1. zirconium(IV) nitride (Zr3N4) (space group Pnma): HSE06 hybrid DFT Young's modulus in HSE06 261 GPa, shear modulus 101.1 GPa, bulk modulus in HSE06 211 GPa, polycrystalline Poisson's ratio 0.294; vs observed: Zr3N4 (Pnma): Young's modulus 171.5 GPa (film, mean of five paired hardness and modulus readings); Zr3N4 (cubic, I-43d): bulk modulus 224 GPa
2. Gd3YO6 (space group R-3): HSE06 hybrid DFT Young's modulus in HSE06 160 GPa, shear modulus in HSE06 61 GPa, bulk modulus in HSE06 142 GPa, Young's modulus over density 22.9 GPa cm³/g